ordered PbHf0.5Ti0.5O3 (P4/mmm, #123) | GGA-PBE | calculated band gap: 2.35 eV
NbW2 (Fmmm, #69) | MACE-MPA-0 (machine-learned potential) | volume: 16.7 Å³/atom
MnCr2O4 (I4_1md, #109), neutral chromium-on-manganese antisite defect, supercell size: 28 atoms, reference: pure elements | GGA-PBEsol (remark: doubtful) | formation energy: 0.74 eV
Hf2ZrS6, neutral Zr vacancy in a sheet, 36-atom cell | GGA-PBE | ionization potential: 6.36 eV
(001)-oriented rock salt MgS surface, thickness t = 10.4 Å | PW91 (remark: doubtful: it includes the strain energy of another functional's geometry) | surface energy: 0.39 J/m2
α-Li2O, lead substitutional on lithium, site fraction 1/16 | PET-OMat-S (machine-learned potential) | substitution energy: 6.49 eV
IrSi2 (Fm-3m), (111) surface, 16.4 Å film | PET-OMat-S (machine-learned potential) | surface energy: 0.97 J/m2
(110)-oriented ordered Hf0.5Zr0.5O2 surface (I4_1/a, #88), thickness t = 7.1 Å | GGA-PBEsol | ionization potential: 5.71 eV
B19 TiPd (Pmma), (001) surface, 9.8 Å film | GGA-PBE | work function: 3.91 eV
MgB2Si2 (P2_1/c, #14), neutral magnesium vacancy, supercell size: 30 atoms | GGA-PBE | density of states within about 0.4 eV of the Fermi level: 0.277 states/eV per atom
InSb3Te6 (Cm, #8) | DFT-LDA | formation energy: -0.16 eV/atom
(0001)-oriented trigonal Te surface (P3_221, #154), thickness t = 11.9 Å | GGA-PBEsol | mean distance to the nearest neighbour: 3.049 Å | distance between the film's outermost nuclei: 9.500 Å | shortest distance between two atoms: 3.047 Å
WSTe (R3m), sheet, 2 layers | vdW-DF (remark: doubtful) | electron affinity: 3.05 eV
Li2PNO2 (Cmc21), C substituting for N, 12.5% C | r²SCAN | lattice constant a: 8.999 Å | lattice constant b: 5.401 Å | lattice constant c: 4.748 Å | mean distance from the doped site to its 2 nearest neighbours: 1.723 Å | change in volume per atom: 1.147 %
ordered In0.5Ga0.5S (P6_3mc, #186), 2D slab, 1-layer | DFT-LDA | cleavage energy: 0.18 J/m2
ordered Al0.25In0.75N (P-43m, #215) | GGA-PBEsol | bulk modulus: 151 GPa
ordered Sc2.5In0.5YN4 (Pm, #6) | optB88-vdW (remark: doubtful: it includes the strain energy of another functional's geometry) | formation energy: -2.03 eV/atom
(110)-oriented Fe3Sn surface (Fm-3m, #225), thickness t = 6.3 Å | r²SCAN | work function: 4.52 eV
ordered CsYHgSe0.5S2.5 (Amm2, #38) | PBE0@PBE | calculated band gap: 3.48 eV
ordered InAs0.5P0.5 (P-4m2, #115) | r2SCANh | calculated band gap: 0.77 eV
ScSb3Se2Te4, neutral Sb vacancy (site 3 of 3) in a sheet, 20-atom cell, from the pure elements | PET-OMat-S (machine-learned potential) (remark: doubtful: the cell, or its vacuum, may be too small for this result) | formation energy: 1.20 eV
In3AlGaN2Sb3 (Cm), (010) surface, 4.0 Å film | GGA-PBE | electron affinity: 3.61 eV
ordered MoS1.5Se0.5 (P2_1/m, #11) | PBE+D3(BJ) | volume: 17.9 Å³/atom
PtSb2 (P-3m1), (11-20) surface, 7.9 Å film | PET-MAD-S 1.6 (machine-learned potential) | surface energy: 0.87 J/m2
(100)-oriented t-HfO2 surface, thickness t = 8.9 Å | AM05 | electron affinity: 1.56 eV [measured: HfO2 (phase not stated): electron affinity 2.5 eV]
ordered ZrSTe0.25Se0.75, 2D slab | HSE | calculated band gap: 0.98 eV
SbVS4 (P2/m), sheet, 1 layer | PBE+D3(BJ) (remark: doubtful) | cleavage energy: 0.44 J/m2
NiPS3 (C2/m, #12), neutral sulfur-on-nickel antisite defect, supercell size: 30 atoms | HSEsol | calculated widest gap near the Fermi level: 1.540 eV | calculated gap between filled and empty levels: 1.540 eV | net spin moment of the cell: 2 μB | largest spin moment on one atom: 1.539 μB [measured: undoped NiPS3 (C2/m): band gap 1.6 eV]
TaVMoO8, 2D slab | r2SCAN+D3(BJ) (remark: doubtful) | ionization potential: 9.24 eV
(11-20)-oriented Ru2N surface (R-3m, #166), thickness t = 4.1 Å | GGA-PBEsol | mean distance to the nearest neighbour: 1.852 Å | distance between the film's outermost nuclei: 4.043 Å | shortest distance between two atoms: 1.818 Å
Fe5Co3 (Im-3m, #229), nickel substitutional on cobalt, site fraction 1/12 | AM05 | density of states within about 0.4 eV of the Fermi level: 0.750 states/eV per atom | spin polarisation near the Fermi level: -45.73 % | net spin moment of the cell: 71.9 μB | largest spin moment on one atom: 2.640 μB
B2AlAsSb2 (P3m1), (11-20) surface, 7.6 Å film | GGA-PBE | ionization potential: 4.84 eV